Simulation summary

## CaCu2PbSe4 (I-4, tetragonal)
MACE-MPA-0 (machine-learned potential) results
G_Hill: 4.52 GPa
Young's modulus (Voigt–Reuss–Hill average): 13.07 GPa
C11: 47.77 GPa
C12: 39.68 GPa
C13: 39.35 GPa
C33: 43.54 GPa

## ZrTiCu2 (Amm2, orthorhombic)
PET-OMAD-S (machine-learned potential) results
G_Hill: 25.35 GPa
Young's modulus (Voigt–Reuss–Hill average): 71.17 GPa
Poisson's ratio (Voigt–Reuss–Hill average): 0.404
polycrystalline P-wave velocity: 4.674 km s⁻¹
shear sound speed (polycrystalline): 1.880 km s⁻¹
Debye temperature (elastic): 254.8 K

## SnSi5C6 (P3m1, trigonal)
MACE-MPA-0+D3(BJ) (machine-learned potential) results
G_Hill: 134.2 GPa
Young's modulus (Voigt–Reuss–Hill average): 331.1 GPa
C11: 402.5 GPa
C12: 127.1 GPa
C13: 82.96 GPa
C33: 471.7 GPa

## YSc4N5 (I4/m)
PET-OMat-S (machine-learned potential) results
G_Hill: 141.1 GPa
Young's modulus (Voigt–Reuss–Hill average): 336.9 GPa
C11: 366.6 GPa
C12: 89.42 GPa
C13: 96.34 GPa
C33: 352.9 GPa

## B1 barium monoselenide
PBE results
G_Hill: 21.46 GPa
Young's modulus (Voigt–Reuss–Hill average): 53.63 GPa
C11: 80.49 GPa
C12: 13.29 GPa
C44: 15.77 GPa

## strontium titanium oxide (Pm-3m, cubic), on the lattice of SrZrO3
PBE results
G_Hill: 62.70 GPa
Young's modulus (Voigt–Reuss–Hill average): 145.5 GPa
C11: 127.0 GPa
C12: 43.45 GPa
C44: 82.30 GPa
experimental value: SrTiO3 (perovskite, Pm-3m): shear modulus = 117 GPa (isotropic aggregate value)

## Pd3Cu3Sb2 (Pmm2, orthorhombic)
PET-OMat-S (machine-learned potential) results
G_Hill: 34.75 GPa
Young's modulus (Voigt–Reuss–Hill average): 95.46 GPa
Poisson's ratio (Voigt–Reuss–Hill average): 0.374
polycrystalline P-wave velocity: 4.170 km s⁻¹
shear sound speed (polycrystalline): 1.872 km s⁻¹
Debye temperature (elastic): 250.7 K

## Mg4Zn3O7 (Imm2, orthorhombic)
rigid-ion Morse (force field) results
G_Hill: 105.8 GPa
Young's modulus (Voigt–Reuss–Hill average): 264.6 GPa
Poisson's ratio (Voigt–Reuss–Hill average): 0.251
polycrystalline P-wave velocity: 7.852 km s⁻¹
shear sound speed (polycrystalline): 4.529 km s⁻¹
Debye temperature (elastic): 711.3 K

## HfTi3C4 (C2/m, monoclinic)
PET-OMat-S (machine-learned potential) results
G_Hill: 155.5 GPa
Young's modulus (Voigt–Reuss–Hill average): 384.0 GPa
Poisson's ratio (Voigt–Reuss–Hill average): 0.235
polycrystalline P-wave velocity: 7.954 km s⁻¹
shear sound speed (polycrystalline): 4.682 km s⁻¹
Debye temperature (elastic): 698.2 K

## MnPd3 (Pm-3m, cubic), on the lattice of MnNi3
SevenNet-0 (machine-learned potential) results
G_Hill: 95.41 GPa
Young's modulus (Voigt–Reuss–Hill average): 270.9 GPa
C11: 615.1 GPa
C12: 537.4 GPa
C44: 171.3 GPa

## Na2MgSe2 (Ibam, orthorhombic)
PBEsol results
G_Hill: 10.41 GPa
Young's modulus (Voigt–Reuss–Hill average): 27.63 GPa
Poisson's ratio (Voigt–Reuss–Hill average): 0.327
polycrystalline P-wave velocity: 3.659 km s⁻¹
shear sound speed (polycrystalline): 1.857 km s⁻¹

## In4Al2P3Sb3 (Cm, monoclinic)
PET-OMat-S (machine-learned potential) results
G_Hill: 26.23 GPa
Young's modulus (Voigt–Reuss–Hill average): 67.00 GPa

## face-centered cubic palladium
GFN1-xTB (tight binding) results
G_Hill: 8.16 GPa
Young's modulus (Voigt–Reuss–Hill average): 24.04 GPa
C11: 151.7 GPa
C12: 149.2 GPa
C44: 21.65 GPa
Poisson's ratio (Voigt–Reuss–Hill average): 0.473
experimental value: shear modulus = 43.6 GPa (fcc, 298 K, annealed), Young's modulus = 112 GPa, C11 = 234 GPa, C12 = 171 GPa (fcc, single crystal), C44 = 71.73 GPa (single crystal, 300 K), Poisson's ratio = 0.39 (polycrystal, 295 K)

## Ti3Ir3GeSi2 (P-6, hexagonal)
MACE-MPA-0 (machine-learned potential) results
G_Hill: 89.98 GPa
Young's modulus (Voigt–Reuss–Hill average): 236.0 GPa
C11: 323.7 GPa
C12: 132.0 GPa
C13: 169.3 GPa
C33: 287.2 GPa

## CdHgSe2 (P-4m2, tetragonal)
LDA results
remark: doubtful
G_Hill: 14.14 GPa
Young's modulus (Voigt–Reuss–Hill average): 39.21 GPa
C11: 81.94 GPa
C12: 39.14 GPa
C13: 52.31 GPa
C33: 68.03 GPa

## YIn4N5 (Immm, orthorhombic)
MACE-MPA-0+D3(BJ) (machine-learned potential) results
G_Hill: 91.90 GPa
Young's modulus (Voigt–Reuss–Hill average): 233.9 GPa